Computed values

HSE06 predicts that SnPbSb2O4ICl (Amm2) (1 + 1 superlattice) has a formation energy per atom of -1.15 eV/atom.

PBEsol+D3(BJ) gives tetragonal Sr4CuAuBi2 (P4/nmm) (periodic 2/2 multilayer) (remark: doubtful: it includes the strain energy of another functional's geometry) a formation energy per atom of -0.68 eV/atom.

PBEsol predicts that orthorhombic MnCoSi (Pnma) has a formation energy per atom of -0.48 eV/atom.

HSE06 gives VMoWSi3C6 (P3m1) (1 + 1 superlattice) (remark: doubtful: it includes the strain energy of another functional's geometry) a formation energy per atom of 0.20 eV/atom.

PET-OMat-S (machine-learned potential) gives cubic PtMg3 (Pm-3m) a formation energy per atom of -0.47 eV/atom. Measurements on PtMg3 (P63cm) find a formation enthalpy of -215.6 kJ/mol (powder, 298 K, solution calorimetry).

BEEF-vdW gives 3R-MoS2 (R3m) a formation energy per atom of -0.91 eV/atom. In the lab, MoS2 (molybdenite, P63/mmc) shows a formation enthalpy of -271.8 kJ/mol (298.15 K).

r2SCAN predicts that scheelite-type BaWO4 has a formation energy per atom of -2.88 eV/atom. As measured, BaWO4 (I41/a) has a formation enthalpy of -407 kcal/mol, or -2.94 eV/atom (298 K).

PBEsol predicts that orthorhombic Cs2Au2TeSe (Amm2) (periodic 1/1 multilayer) has a formation energy per atom of -0.67 eV/atom.

SevenNet-0 (machine-learned potential) predicts that tetragonal CaIrPtSi2 (P4/nmm) has a formation energy per atom of -0.97 eV/atom.

SCAN predicts that TiWMn (I4mm) has a formation energy per atom of -0.09 eV/atom.

SevenNet-0 (machine-learned potential) gives orthorhombic Zr4C3S (Cmmm) a formation energy per atom of -1.07 eV/atom.

WC predicts that Ti2Fe2Ir2AlGa (P-4m2) (1 + 1 superlattice) (remark: doubtful: it includes the strain energy of another functional's geometry) has a formation energy per atom of -0.74 eV/atom.

PET-OMAD-S+D3(BJ) (machine-learned potential) predicts that CaMgPb2P4 (I-4) (3 + 3 superlattice) has a formation energy per atom of -0.04 eV/atom.

MACE-MPA-0 (machine-learned potential) predicts that trigonal CoNiIr4Si4 (P-3m1) (periodic 1/1 multilayer) has a formation energy per atom of -0.53 eV/atom.

LDA predicts that AlCo2 (Fd-3m) (remark: doubtful: it includes the strain energy of another functional's geometry) has a formation energy per atom of -0.17 eV/atom.

SevenNet-l3i5 (machine-learned potential) predicts that monoclinic Ti2TaMoCu2 (P2_1/m) (periodic 2/2 multilayer) has a formation energy per atom of -0.16 eV/atom.